ordered ZnIn$_{0.5}$Al$_{1.5}$O$_4$ (R-3m, No. 166), at 8 GPa / PBEsol / electron effective mass: 0.31 m_0
zinc blende CdSe, at 4 GPa / HSE06 / calculated E$_g$ (direct): 1.398 eV [experiment: CdSe (zincblende, F-43m) at ambient pressure: band gap = 1.7 eV (300 K)]
CdSnO$_2$ (P4mm, No. 99), at 1.5 GPa / r²SCAN+rVV10 / calculated E$_{gap}$: 0.5 eV
BiTeCl (P6$_3$mc, No. 186), +2% biaxial strain in the (0001) plane / LDA / cell volume per atom: 31 Å^3/atom
TiSiC$_2$ (P3m1, No. 156), +3% uniaxial strain along [1-100] / r2SCAN / avg. transverse strain ε$_T$: -0.654 %
ordered Sn$_{0.1}$Si$_{0.4}$Ge$_{0.5}$ (Imm2, No. 44) / PBE (remark: doubtful) / electron effective mass: 0.27 m_0
NaLa$_2$FeO$_6$ (R-3, No. 148) / HSE06 / calculated E$_{gap}$: 2.5 eV
Sb$_2$SeTe$_2$, 2D sheet / HSE06 (remark: doubtful) / conduction band minimum below the vacuum level: 4.0 eV
YAlN$_2$ (Pm, No. 6), on the lattice of ScAlN2 / PBEsol / calculated E$_g$ (direct): 0.163 eV
ordered Hf$_{0.5}$Ti$_{0.5}$ (Pm-3m, No. 221) / PW91 (remark: doubtful: it includes the strain energy of another functional's geometry) / ΔH$_f$: 0.2 eV/atom
ordered Mg$_{0.5}$Zn$_{0.5}$O (R-3m, No. 166), -2% biaxial strain in the (0001) plane / CHGNet 0.3.0 (machine-learned potential) / cell volume per atom: 10 Å^3/atom
GaPO$_4$ (Pnma, No. 62) / r2SCAN / ΔH$_f$: -2.3 eV/atom [experiment: GaPO4 (trigonal, P3121): formation enthalpy = -1413 kJ/mol]
Ta$_2$NbN$_3$ (Imm2, No. 44), +2.4% biaxial strain in the (001) plane / r2SCAN / a: 5.968 Å / lattice parameter b: 9.250 Å / lattice parameter c: 5.132 Å / mass per unit volume: 11.65 g/cm³ / ⟨d$_{NN}$⟩: 2.086 Å / minimum distance from Ta to its nearest neighbors: 2.022 Å
ordered Ba$_{0.5}$Sr$_{0.5}$Hf$_{0.5}$Zr$_{0.5}$O$_3$ (F-43m, No. 216), -1% biaxial strain in the (001) plane / PBE / cell volume per atom: 14 Å^3/atom
Ba2CuO2Te (P4/mmm), -0.5% uniaxial strain along [001] / PBE / average DOS within approximately ±0.2 eV of the Fermi level: 0.403 states/eV per atom / strain energy: 0.145 meV per atom / uniaxial stress (tension positive): -0.343 GPa
Al2LuYO6 (P-3m1, #164) / HSEsol / calculated E$_g$ (direct): 5.594 eV
MgZn$_2$O$_3$ (Cmc2$_1$, No. 36), Cmc21 order with 56% unlike pairs / SevenNet-l3i5+D3(BJ) (machine-learned potential) / cell volume per atom: 12 Å^3/atom
NiIn$_4$ (I4/mmm, No. 139) / PBE (remark: without LO-TO splitting) / highest-frequency Γ mode without LO–TO splitting: 135 cm-1
NbS$_2$Cl$_2$ (C2/m, No. 12) / MACE-MPA-0+D3(BJ) (machine-learned potential) / cell volume per atom: 22 Å^3/atom [experiment: volume = 21.75 Å³/atom (diffraction)]
GeBr4 (P-43m), +3% biaxial strain in the (001) plane / LAK (remark: doubtful) / electron effective mass: 0.56 m_0
MgZrO$_3$ (Cm, No. 8), -3.6% biaxial strain in the (001) plane / PBE (remark: doubtful) / electron effective mass: 1.49 m_0
RbCl (Pm-3m, No. 221), +1.2% uniaxial strain along [110] / PBEsol / mass per unit volume: 3.399 g/cm³ / ⟨d$_{NN}$⟩: 3.353 Å / minimum distance from Cl to its nearest neighbors: 3.353 Å / longest Cl bond length in the first coordination shell: 3.393 Å / avg. transverse strain ε$_T$: -0.329 % [experiment: unstrained RbCl (rock salt, Fm-3m): density = 2.797 g/cm³ (300 K, X-ray density)]
BC$_2$N (Pmm2, No. 25), +4.5% uniaxial strain along [010] / PBE / lowest Γ-point phonon frequency excluding acoustic modes (imaginary reported as negative): 510.5 cm-1 / ⟨ε$_∞$⟩: 6.134
Ti3NbSi8 (Cm) / r2SCAN / average DOS within approximately ±0.4 eV of the Fermi level: 0.311 states/eV per atom